Benchmark for C4H6O3S2 (P21/c)

Volume. Measurements give 11.58 Å³/atom (150 K, diffraction). Calculations give 10.97 Å³/atom with r²SCAN+rVV10.